Ni replacing Co (Ni_{Co}) in C15 TaCo2 (substitution level 1/16) was studied in GGA-PBE, where its substitution energy equals -0.03 eV. Within DFT-LDA, a (001)-oriented WMo2Si6 surface in C222 (d_slab = 13.2 Å) (remark: doubtful: it includes the strain energy of another functional's geometry) is found to have a surface energy of 2.39 J/m². Within GGA-PBEsol, In substituting for Cd (site 6 of 8) in Cd8Se3Te5 in Pm (6.25% In) is found to have a calculated gap between filled and empty levels of 0.000 eV. The (110) surface of 3C-SiC in F-43m (15.4 Å film, hydrogen-capped) was studied in HSE06+D3(BJ), where its calculated band gap equals 2.60 eV. When bulk SiC (F-43m) is measured, the band gap is 2.3 eV.